DFT results

Calculations on SrNi<sub>2</sub>Si<sub>3</sub> (Cmcm, orthorhombic) with r2SCAN meta-GGA yield an elastic stiffness constant C<sub>11</sub> of 227 GPa, an elastic stiffness constant C<sub>12</sub> of 72.7 GPa, an elastic stiffness constant C<sub>13</sub> of 59.8 GPa, an elastic stiffness constant C<sub>22</sub> of 217 GPa, an elastic stiffness constant C<sub>23</sub> of 88.1 GPa and an elastic stiffness constant C<sub>33</sub> of 222 GPa. Calculations on Ni2AuSe4 (P-1) with r2SCAN meta-GGA yield a main component V<sub>zz</sub> of the EFG tensor at Ni of 5.47 ×10²¹ V/m², an electric field gradient asymmetry η at the nickel nucleus of 0.82, a magnitude of the Ni quadrupole coupling constant of 21.4 MHz and a highest-frequency Ni NQR line of 11.8 MHz. Calculations on Ni4NdSi (No. 65) with r2SCAN meta-GGA yield a spectral width of the hyperbolic regime of 0.00 eV and a mean imaginary part of the interband dielectric function from 800 to 2500 nm of 50. With r2SCAN meta-GGA, we obtain for Ba<sub>6</sub>NiAg<sub>3</sub> (P2<sub>1</sub>/c, monoclinic) a Fermi-level density of states of 0.69 per eV per atom. Calculations on YCr<sub>2</sub>MoO<sub>6</sub> (R3, rhombohedral) with r²SCAN+U yield an in-plane (ab) electron effective mass of 1.8 m₀ and an electron effective mass along c of 1.9 m₀. Calculations on Lu2Ta2O7 (Fd-3m) with r2SCAN meta-GGA yield a 2p orbital population per O atom (occupied states) of 4.9 and an O 2p-band center vs. E<sub>F</sub> (occupied states) of -6.63 eV. With r2SCAN meta-GGA, we obtain for LaMgCuIn (F-43m, cubic) a Re(ε) at 633 nm of -5.8 and an ε<sub>2</sub> at 633 nm of 21. Calculations on Sm<sub>3</sub>FeAlS<sub>7</sub> (P6<sub>3</sub>, hexagonal) with r2SCAN meta-GGA yield a mean Bader effective charge Q<sub>B</sub> of Sm of 1.98 e, a mean Bader effective charge Q<sub>B</sub> of Fe of 1.07 e, a mean Bader effective charge Q<sub>B</sub> of Al of 2.36 e and a mean Bader effective charge Q<sub>B</sub> of S of -1.34 e. Calculations on α-oxalic acid (C<sub>2</sub>H<sub>2</sub>O<sub>4</sub>) with r²SCAN+rVV10 shifted to the HSE06 gap yield a long-wavelength limit of the optical refractive index n<sub>∞</sub> of 1.62, an electronic dielectric constant of 2.63, a refractive index at a wavelength of 589 nm of 1.64, a long-wavelength Δn of 0.158, an optical anisotropy Δn (589 nm) of 0.163 and a reciprocal dispersive power of 49. With r2SCAN meta-GGA, we obtain for Sc<sub>4</sub>MgAg<sub>5</sub> (P4/mmm, tetragonal) an unscreened free-electron (Drude) plasma energy of 4.73 eV, a smallest eigenvalue of the unscreened plasma frequency tensor of 4.51 eV, a first (lowest) plasmon energy of 11.02 eV, a plasmonic figure of merit −ε′/ε″ at 633 nm of 0.30, a solar absorptivity of the opaque material of 39 % and a T<sub>lum</sub> (film thickness 10 nm) of 42 %. With r2SCAN meta-GGA, we obtain for Ca<sub>3</sub>Pt<sub>4</sub>Ga<sub>4</sub> (I-43m, cubic) an E<sub>f</sub> of -0.9 eV/atom. With r²SCAN+rVV10, we obtain for U<sub>2</sub>S<sub>3</sub>I<sub>2</sub> (C2/m, monoclinic) a V/N of 27 Å³ per atom. Calculations on Yb<sub>3</sub>AgO<sub>6</sub> (P-1, triclinic) with r2SCAN meta-GGA yield an E<sub>f</sub> of -2.6 eV/atom. Calculations on YAu<sub>2</sub>In<sub>3</sub> (Pmc2<sub>1</sub>, orthorhombic) with r2SCAN meta-GGA yield a theoretical E<sub>gap</sub> of 0.0 eV. With r2SCAN meta-GGA, we obtain for Rh3Bi2Te2 (P21/c) a mean Bader effective charge Q<sub>B</sub> of Rh of -0.36 e, a mean Bader effective charge Q<sub>B</sub> of Bi of 0.46 e and a mean Bader effective charge Q<sub>B</sub> of Te of 0.08 e. Calculations on Sr<sub>2</sub>ScGaS<sub>5</sub> (Cmc2<sub>1</sub>, orthorhombic) with r2SCAN meta-GGA yield an E<sub>f</sub> of -2.0 eV/atom. With r2SCAN meta-GGA, we obtain for SrMg<sub>2</sub>Pd<sub>2</sub>Sn<sub>2</sub> (R-3m, rhombohedral) an imaginary part of the interband dielectric function at 3 eV of 7.3 and an imaginary part of the interband dielectric function at 5 eV of 6.3. With r²SCAN+rVV10, we obtain for PdBi2 (Fm-3m) a V/N of 26 Å³ per atom. Measurements on PdBi2 (I4/mmm) find a volume of 24.46 Å³/atom (diffraction). With r2SCAN meta-GGA, we obtain for Ni<sub>6</sub>CuAl<sub>5</sub> (Immm, orthorhombic) an imaginary part of the interband dielectric function at 3 eV of 9.4 and an imaginary part of the interband dielectric function at 5 eV of 10. With r²SCAN shifted to the HSE06 gap, we obtain for Ba<sub>5</sub>Si<sub>2</sub>N<sub>6</sub> (C2/c, monoclinic) a long-wavelength limit of the optical refractive index n<sub>∞</sub> of 2.37, an electronic dielectric constant of 5.60, a refractive index at a wavelength of 589 nm of 2.57, a long-wavelength Δn of 0.040, an optical anisotropy Δn (589 nm) of 0.062 and a direct absorption onset at α = 1 μm⁻¹ of 2.48 eV. Calculations on Zr<sub>3</sub>RuCu<sub>2</sub> (P-3m1, trigonal) with r2SCAN meta-GGA yield a ρλ along the worst axis of 13.9 ×10⁻¹⁶ Ω m². With r²SCAN+U, we obtain for MnTcO4Cl (C2/m) a d<sub>NN</sub>(Tc–O) of 1.71 Å, a d<sub>NN</sub>(Mn–O) of 2.17 Å and a d<sub>NN</sub>(Mn–Cl) of 2.44 Å. With r2SCAN meta-GGA, we obtain for CsRbTcO<sub>4</sub> (P2<sub>1</sub>/m, monoclinic) a mean Cs Bader volume of 35.1 Å³, a mean Rb Bader volume of 25.6 Å³, a mean Tc Bader volume of 12.4 Å³ and a mean O Bader volume of 18.9 Å³. With r2SCAN meta-GGA, we obtain for Na<sub>2</sub>MgH<sub>4</sub> (I4<sub>1</sub>/acd, tetragonal) an E<sub>f</sub> of -0.3 eV/atom. With r²SCAN+rVV10, we obtain for Rb<sub>2</sub>GeAs<sub>2</sub>Se<sub>6</sub> (P-3, trigonal) a V/N of 29 Å³ per atom. Calculations on Ag<sub>5</sub>AuIn<sub>2</sub> (Pbam, orthorhombic) with r2SCAN meta-GGA yield a DOS at E<sub>F</sub> with SOC of 0.27 per eV per atom. Calculations on Sr<sub>2</sub>CaAs<sub>2</sub> (P-3m1, trigonal) with r²SCAN+rVV10 yield a m<sub>h</sub>* (ab plane) of 1.6 m₀ and a c-axis hole mass m<sub>h</sub>,c of 0.17 m₀. With r2SCAN meta-GGA, we obtain for HfTi<sub>2</sub>Al<sub>2</sub> (P4/mbm, tetragonal) a 5d orbital population per Hf atom (occupied states) of 3.0, a Hf 5d-band center vs. E<sub>F</sub> (occupied states) of -1.45 eV, a 3d orbital population per Ti atom (occupied states) of 3.0, a Ti 3d-band center vs. E<sub>F</sub> (occupied states) of -1.19 eV, a 3p orbital population per Al atom (occupied states) of 2.4 and an Al 3p-band center vs. E<sub>F</sub> (occupied states) of -2.50 eV. Calculations on BiBrCl<sub>4</sub> (C2/c, monoclinic) with r²SCAN+SOC yield a valence-band spin splitting of 0.00 meV, an α (VB spin splitting) of 0.00 eV Å, a magnitude of the conduction-band spin splitting of 0.00 meV and a CB spin-splitting coefficient α of 0.00 eV Å. With r2SCAN meta-GGA, we obtain for YNiGaGe<sub>2</sub> (Cmmm, orthorhombic) a V/N of 18 Å³ per atom. Calculations on cubic ReO3 (Pm-3m) with r2SCAN meta-GGA yield a volume-normalised absorption cross-section of a small spherical particle in water over 400–700 nm of 40 μm²/μm³ and a volume-normalised absorption cross-section of a small spherical particle in water over 700–1350 nm of 4.3 μm²/μm³. Calculations on Ba<sub>2</sub>Bi<sub>2</sub>S<sub>5</sub> (C2/m, monoclinic) with r²SCAN+rVV10 yield a magnitude of the Bi quadrupole coupling constant of 173 MHz and a highest-frequency Bi NQR line of 28.5 MHz.